r2SCAN meta-GGA run on Pd2AuIn (space group Pmma, #51) finished: ⟨ε2^inter⟩ (800–2500 nm) = 27
r2SCAN shifted to the HSE06 gap run on Rb3Na(CO3)2 (space group P-3m1, #164) finished: lowest photon energy with direct absorption coefficient α_dir ≥ 1 μm⁻¹ = 6.61 eV, calculated optical absorption onset relative to Eg = 1.49 eV, lowest photon energy with direct absorption coefficient α_dir ≥ 10 μm⁻¹ = 8.09 eV, α_dir(589 nm) = 0.00 per μm, ideal solar cell efficiency for a 0.5 μm thick absorber with direct absorption only = 0.0 %
r2SCAN meta-GGA run on LaTa2O6 (space group C2/m, #12) finished: avg. Bader vol. (La) = 19.4 Å3, avg. Bader vol. (Ta) = 9.7 Å3, avg. Bader vol. (O) = 14.9 Å3
r2SCAN meta-GGA run on DyAsO4 (space group I41/amd) (remark: 4f levels left out) finished: pressure coefficient of the band gap dE_g/dP = 41.1 meV/GPa, calculated volume deformation potential of the band gap aV = -5.88 eV, calculated volume deformation potential of the minimum direct band gap = -5.88 eV, bulk modulus = 143 GPa
r2SCAN+U run on LaCrF6 (space group Fm-3m, #225) finished: m*_DOS (electrons) = 28 m0, effective density of states at the conduction band edge at 300 K = 3.6e+21 per cm³, E(next same-spin CB) − E(lowest CB) = 0.00 eV, effective mass of holes = 15 m0, hole density-of-states effective mass = 36 m0, 300 K effective density of valence-band states NV = 5.4e+21 per cm³
r2SCAN+rVV10 run on Cs3SnPS7 (space group P-1, #2) finished: effective electron mass at 2° to the a direction = 1.2 m0, electron effective mass me* at 11° to [1−1−1] = 2.3 m0, electron effective mass me* at 25° to [01−1] = 4.1 m0
r2SCAN+U run on KTi4Cl11 (space group P1, #1) finished: 300 K effective density of valence-band states NV = 2.3e+20 per cm³, separation of the two highest valence bands in the VBM spin channel = 0.01 eV, depth of the opposite-spin valence-band top below the VBM = 0.00 eV
r2SCAN meta-GGA run on ZnPtF5 (space group C2/c, #15) finished: net spin moment = 0.00 μB/atom
r2SCAN meta-GGA run on Ba5Sr2Mg (space group Pmc21, #26) finished: closest Sr–Mg contact distance = 3.73 Å, closest Ba–Mg contact distance = 3.79 Å, closest Ba–Sr contact distance = 4.11 Å, distance between nearest barium atoms = 4.34 Å
r2SCAN+rVV10 run on C7H13ClN2O (space group P-1, #2) finished: pressure coefficient of the band gap dE_g/dP = -129 meV/GPa, calculated volume deformation potential of the band gap aV = 1.60 eV, calculated volume deformation potential of the minimum direct band gap = 0.69 eV, bulk modulus = 12.4 GPa
r2SCAN meta-GGA run on SrCa2YPt (space group P4/mmm, #123) finished: ρ × λ (worst axis) = 41.0 ×10⁻¹⁶ Ω m²
r2SCAN meta-GGA run on Y3Ag2Zn (space group P4/mmm) (remark: metallic, and in good metals electrons carry most of the heat) finished: Pugh's ratio B/G = 2.13, vl = 4.18 km s⁻¹, sound velocity vT (shear mode) = 2.24 km s⁻¹, mean sound velocity vm = 2.51 km s⁻¹, Debye temperature = 261 K, minimum lattice thermal conductivity = 0.59 W/m-K
r2SCAN shifted to the HSE06 gap run on GaMo4Se8 (space group R3m) finished: RI (long-wavelength limit) = 3.47, ion-clamped dielectric constant = 12.0, 589 nm refractive index = 3.82, static electronic birefringence = 0.004, birefringence (λ = 589 nm) = 0.126, lowest photon energy with direct absorption coefficient α_dir ≥ 1 μm⁻¹ = 1.14 eV
r2SCAN meta-GGA run on Ca8P2N3 (space group C2/m, #12) finished: volume dependence of the magnetic moment, ∂ln m/∂ln V = 0.04, bulk modulus = 51.2 GPa
r2SCAN+rVV10 run on copper dithiocyanate (space group P-1, #2) finished: volume per atom = 16.7 Å^3/atom; vs measured: volume 17.25 Å³/atom (300 K, diffraction)
r2SCAN+U run on Ni2Pt3O8 (space group C2/m, #12) finished: net spin moment = 0.00 μB/atom
r2SCAN meta-GGA run on Rh2In3 (space group P-3m1) finished: width of the hyperbolic frequency range = 0.00 eV, ⟨ε2^inter⟩ (800–2500 nm) = 19
r2SCAN meta-GGA run on PdTi4S8 (space group C2/m, #12) finished: bare Drude plasma energy = 1.70 eV, lowest bare plasma energy over all polarisations = 1.30 eV, energy of the lowest-lying plasmon = 21.04 eV, solar absorptivity of the opaque material = 59 %, T_vis of a 10 nm film = 42 %, width of the hyperbolic frequency range = 0.00 eV
r2SCAN meta-GGA run on Fe3CuSb12 (space group R-3, #148) finished: D(EF) = 0.016 per eV per atom
r2SCAN meta-GGA run on Cr3MnNi12 (space group P4/mmm, #123) finished: unscreened plasma frequency = 3.44 eV, rms band velocity at the Fermi level = 2.19 ×10⁵ m/s, electrical resistivity times electron MFP = 10.9 ×10⁻¹⁶ Ω m², smallest principal plasma frequency = 2.87 eV, largest principal value of ωp = 3.69 eV, ρλ product along the best axis = 9.48 ×10⁻¹⁶ Ω m²
r2SCAN meta-GGA run on Zr2Fe21B6 (space group Fm-3m, #225) finished: volume per atom = 10.9 Å^3/atom
r2SCAN+U run on Cs2Co(SO4)2·6H2O Tutton's salt finished: Pugh's ratio B/G = 2.85, vl = 3.74 km s⁻¹, sound velocity vT (shear mode) = 1.83 km s⁻¹, mean sound velocity vm = 2.05 km s⁻¹, Debye temperature = 269 K, minimum lattice thermal conductivity = 0.80 W/m-K
r2SCAN meta-GGA run on Sc2ZrPdCu2Al3 (space group Amm2) finished: absorption cross section per particle volume (C_abs/V) for a small sphere immersed in water, 400 to 700 nm = 17 μm²/μm³, absorption cross section per particle volume (C_abs/V) for a small sphere immersed in water, 700 to 1350 nm = 7.1 μm²/μm³
r2SCAN meta-GGA run on Pr2Pd2O5 (space group P42/m, #84) finished: volume per atom = 13.8 Å^3/atom